DFT results

HISS gives Cs<sub>2</sub>AgCuO<sub>4</sub> (space group Amm2, #38) (remark: doubtful) an orientationally averaged effective hole mass (harmonic average) of 2.213 m_e. DFT-PBEsol predicts that a (10-10) slab of LaCu<sub>3</sub>Ge<sub>2</sub> (space group P6<sub>3</sub>/mmc, #194) (7.1 Å film) has a calculated energy gap of 0.00 eV. DFT-r2SCAN predicts that Na2LaRuO6 (space group I4/mmm) has a lattice parameter along the a axis of 5.951 angstrom, a lattice parameter c of 8.419 angstrom, a crystallographic density D<sub>x</sub> of 4.254 g/cc, a mean nearest-neighbour (NN) spacing of 2.139 angstrom and an average distance from Na to its 12 nearest neighbors of 2.985 angstrom. DFT-HSE06 predicts that a (001)-oriented film of ScHfNi (about 8 Å thick (on the ordered crystal's own axes)) (remark: doubtful: the average over energy may be far from the value at the Fermi level itself, and can even change the other way) has an average DOS within approximately ±0.2 eV of the Fermi level of 0.580 states/eV per atom. DFT-PBEsol predicts that a (1 1 0) slab of Fe<sub>4</sub>Rh<sub>5</sub>Zn (space group P4/mmm, #123) (6.3 Å film) has a total magnetic moment per atom of 1.69 μ_B/atom. OFR2 predicts that Li<sub>i</sub><sup>0</sup> in In<sub>2</sub>Al<sub>3</sub>As<sub>4</sub>Sb (space group I-4m2, #119) (30-atom cell, from the pure elements) (remark: doubtful: it includes the strain energy of another functional's geometry) has an E<sub>form</sub> of 0.31 eV. DFT (LDA) gives a 2D slab of LuInI<sub>6</sub> (space group C2, #5) (1 layer) a conduction band minimum below the vacuum level of 4.92 eV. DFT-HSE06 gives Sc<sub>Hf</sub> in HfGeO<sub>4</sub> (space group P4/nbm, #125) (1 in 8) a substitutional energy of 3.43 eV. DFT-PBEsol predicts that Zr<sub>3</sub>Sn (space group Pm-3m, #221) has a volume of 21.5 Å^3/atom. Experimentally, Zr3Sn (Pm-3n) has a volume of 22.31 Å³/atom (diffraction). PET-MAD-S 1.6 (machine-learned potential) predicts that a (1 1 0) slab of Ba<sub>5</sub>Zn<sub>4</sub>Ga (space group P4/mmm, #123) (5.6 Å film) has a specific surface energy of 0.44 J/m^2. r²SCAN+SOC predicts that SrAu<sub>2</sub>Al<sub>2</sub> (space group I4/mmm, #139) has an average DOS within approximately ±0.2 eV of the Fermi level of 0.471 states/eV per atom. PET-OMAD-S (machine-learned potential) gives Va<sub>Ti</sub><sup>0</sup> (next to 2 Au, 4 Nb and 2 Ti) in Ti<sub>5</sub>Nb<sub>2</sub>Au (space group I4/mmm, #139) (32-atom cell, from the pure elements) an E<sub>form</sub> of 1.94 eV. DFT-PBEsol gives a (10-10) slab of SrMgAg<sub>2</sub>Zn<sub>2</sub> (space group P-3m1, #164) (11.7 Å film) (remark: doubtful) an average DOS within approximately ±0.2 eV of the Fermi level of 0.442 states/eV per atom. DFT-HSE06 predicts that Zn substituting for Au in AuCu4Sn3 (space group Pmm2) (1 in 4) has an average DOS within approximately ±0.4 eV of the Fermi level of 0.309 states/eV per atom. r²SCAN+rVV10 gives a (1 0 0) slab of Mg<sub>4</sub>NiO<sub>5</sub> (space group C2/m, #12) (12.8 Å film) (remark: doubtful) a vacuum work function of 4.25 eV. DFT-r2SCAN predicts that Sr<sub>La</sub> (15-fold site) in La<sub>3</sub>Cu (space group Pnma, #62) (1 in 24) has a lattice parameter along the a axis of 7.192 angstrom, a lattice constant b of 10.48 angstrom, a lattice parameter c of 6.740 angstrom, an avg. dopant–NN distance (2 neighbors) of 3.122 angstrom and a change in cell volume per atom of 0.777 %.